Simulation summary

HSE06 run on Bi2RuFeO6 (P4/mmm, No. 123) finished: largest on-site spin moment = 3.927 μ_B
PBE+U run on Sr3PdVO6 (R-3c, No. 167) finished: largest on-site spin moment = 2.520 μ_B
WC run on cubic perovskite KMnF3 (Pm-3m) finished: largest on-site spin moment = 4.291 μ_B; vs experiment: ordered moment 5.1 μB (perovskite, for Mn, neutron diffraction)
LDA run on CuAlCr2S6 (R3, No. 146) finished: largest on-site spin moment = 2.597 μ_B
PBEsol run on NbVO4 (Cmmm), +2.25% biaxial strain in the (001) plane, other dimensions held (remark: not the ground state) finished: largest on-site spin moment = 1.102 μ_B, E(ε) − E(0) = 16.50 meV atom⁻¹, average in-plane normal stress (+ tensile, − compressive) = 10.43 GPa
PBE run on Ti6Fe16Sn7 (Fm-3m, No. 225) finished: largest on-site spin moment = 2.210 μ_B
r²SCAN run on Ba2CaNi3O6 (Fmmm, No. 69) finished: largest on-site spin moment = 1.320 μ_B
PBEsol run on CdMnTe2 (Cm, No. 8) finished: largest on-site spin moment = 4.116 μ_B
PBE run on corundum-type chromia finished: largest on-site spin moment = 2.528 μ_B; vs experiment: ordered moment 2.76 μB (for Cr, extrapolated to 0 K)
PBE run on Ir2CoAl3 (C2/m, No. 12), +2.4% uniaxial strain along [010] finished: largest on-site spin moment = 0.251 μ_B
LDA run on K2Mn2O3 (P2_1/c, No. 14), -2.25% biaxial strain in the (100) plane, other dimensions held finished: largest on-site spin moment = 4.688 μ_B
revTPSS run on Nb2ZrTiO8 (Pmm2, No. 25) finished: largest on-site spin moment = 0.660 μ_B
PBEsol run on La2NiO4 (Fmmm), -2.4% biaxial strain in the (110) plane finished: largest on-site spin moment = 1.162 μ_B, E(ε) − E(0) = 11.73 meV atom⁻¹, average in-plane normal stress (+ tensile, − compressive) = -6.026 GPa; vs experiment: unstrained La2NiO4 (P42/ncm): ordered moment 1.7 μB (for Ni, roughly)
PBE run on HfV3O8 (Pm, No. 6) (remark: doubtful) finished: largest on-site spin moment = 0.814 μ_B
PBEsol+U run on chromium sulfide bromide (CrSBr), 2D sheet, -1.2% uniaxial strain in its plane, at right angles to a shortest lattice vector finished: largest on-site spin moment = 3.033 μ_B
r²SCAN run on Ti2Fe4O9 (Cc, No. 9) finished: largest on-site spin moment = 4.000 μ_B
PBE+U run on SrV2AgO6 (Cmmm) finished: largest on-site spin moment = 0.730 μ_B
rev-vdW-DF2 run on BaMnAsCl (Cm, No. 8), +3.6% biaxial strain in the (001) plane finished: largest on-site spin moment = 4.088 μ_B, E(ε) − E(0) = 14.47 meV atom⁻¹, average in-plane normal stress (+ tensile, − compressive) = 2.196 GPa
PBEsol+U run on Sr2NiMoO6 (I4/m) (remark: not the ground state) finished: largest on-site spin moment = 1.744 μ_B; vs experiment: ordered moment 1.92 μB (for Ni, 2 K, neutron powder diffraction)
r²SCAN run on Ba2YMn4O8 (Cmmm) finished: largest on-site spin moment = 4.230 μ_B
PBE run on BeCo2O3 (Imm2) finished: largest on-site spin moment = 2.207 μ_B
r²SCAN run on wolframite-type manganese molybdate finished: largest on-site spin moment = 4.460 μ_B
HSE03 run on Na2MnFeF6 (C2/m, No. 12) (remark: not the ground state) finished: largest on-site spin moment = 4.301 μ_B
PBE+U run on Rb2SrCo2F8 (R-3m, No. 166) finished: largest on-site spin moment = 2.740 μ_B
PBE0 run on CuAlCr4S8 (F-43m, No. 216), -1.5% biaxial strain in the (001) plane finished: largest on-site spin moment = 2.808 μ_B; vs experiment: unstrained CuAlCr4S8 (F-43m): ordered moment 2.2 μB (for Cr, 2 K, powder neutron diffraction)
PBEsol run on Pb2TiTaO6 (P4/mmm, No. 123) (remark: doubtful) finished: largest on-site spin moment = 0.340 μ_B
PBEsol run on Ti3VO8 (C2/m), -1.5% biaxial strain in the (100) plane finished: largest on-site spin moment = 0.646 μ_B, E(ε) − E(0) = 4.459 meV atom⁻¹, average in-plane normal stress (+ tensile, − compressive) = -4.610 GPa
PBE+U run on Gd2IrGe3 (P6_3/mmc, No. 194) finished: largest on-site spin moment = 6.920 μ_B
PBE run on Zr3Ru2FeAs3 (Ima2, No. 46) finished: largest on-site spin moment = 1.950 μ_B
PBEsol run on hexagonal perovskite rubidium nickel chloride finished: largest on-site spin moment = 1.411 μ_B; vs experiment: ordered moment 1.2 μB (for Ni, neutron diffraction)
r²SCAN run on Sr2Y2Fe4O11 (Cmmm, No. 65) finished: largest on-site spin moment = 3.980 μ_B
PBEsol run on MnF2 (P42/mnm), on the lattice of FeF2 finished: largest on-site spin moment = 4.382 μ_B; vs experiment: unstrained MnF2 (rutile, P42/mnm): ordered moment 5 μB (for Mn)